* Ca$_{2}$H$_{2}$O$_{2}$ClBr (space group P3m1, No. 156): DFT (r2SCAN) density 2.872 g/cm³, mean distance to the nearest neighbour 1.752 Å, lattice constant a 3.898 Å, lattice constant c 10.09 Å, mean distance from the Ca site to its 3 nearest neighbours 2.338 Å
* BaSnS$_{3}$ (space group C2/m, No. 12): DFT (r2SCAN) (remark: without LO-TO splitting) highest zone-center phonon 347 cm⁻¹
* SrBi2S6 (space group P-31m): HISS theoretical smallest direct gap 0.984 eV
* Zr$_{4}$Nb$_{3}$ (space group I4/mmm, No. 139): DFT-PBEsol bulk modulus 121 GPa
* Li$_{2}$CdZnAs$_{2}$ (space group R3m, No. 160): hybrid DFT (HSE06) (remark: doubtful: it includes the strain energy of another functional's geometry) formation energy -0.59 eV per atom
* laitakarite (Bi$_{4}$Se$_{3}$): hybrid DFT (HSE06) theoretical band gap 0.00 eV
* SbNbO4 (space group Cmc21), +1.6% biaxial strain in the (001) plane: DFT-PBEsol (remark: without LO-TO splitting) highest zone-center phonon 860 cm⁻¹
* La$_{3}$YTe$_{4}$F$_{4}$ (space group P2/m, No. 10): DFT-PBEsol transverse speed of sound in a polycrystal 1.496 km/s, elastic Debye temperature 168.9 K
* Ga$_{4}$In$_{2}$PSb$_{5}$ (space group P3m1, No. 156): DFT-PBEsol (remark: without LO-TO splitting) highest zone-center phonon 332 cm⁻¹
* 2H-TaSe$_{2}$ (space group P6$_{3}$/mmc, No. 194), +1.12% shear deformation between [1$\bar{1}$00] and [0001]: N12 density of states within about 0.2 eV of the Fermi level 0.807 states/eV per atom
* Ca2Zn3Se3TeS (space group Cm): rev-vdW-DF2 (remark: doubtful: it includes the strain energy of another functional's geometry) formation energy -1.09 eV per atom
* Si$_{3}$Ge$_{2}$Sn (space group P3m1, No. 156), under uniaxial strain of -1.6% in the [0001] direction: hybrid DFT (HSE06) mean transverse strain 0.269 %
* AuCu$_{2}$SbS$_{4}$ (space group I$\bar{4}$2m, No. 121): PBEsol+D3 theoretical band gap 0.00 eV
* ZrSe$_{2}$ (space group P2$_{1}$/m, No. 11), with the lattice vectors of ZrS$_{2}$: HSEsol theoretical band gap 0.57 eV; vs measured: unstrained ZrSe2 (phase not stated): band gap = 1.2 eV (single crystal, 298 K, indirect, E perpendicular to c, optical transmission)
* Ga4CO4 (space group I-4): DFT (r2SCAN) (remark: without LO-TO splitting) highest zone-center phonon 777 cm⁻¹
* chalcopyrite CuInS$_{2}$: vdW-DF2 volume 23.8 Å³ per atom; vs measured: volume = 21.22 Å³/atom (diffraction)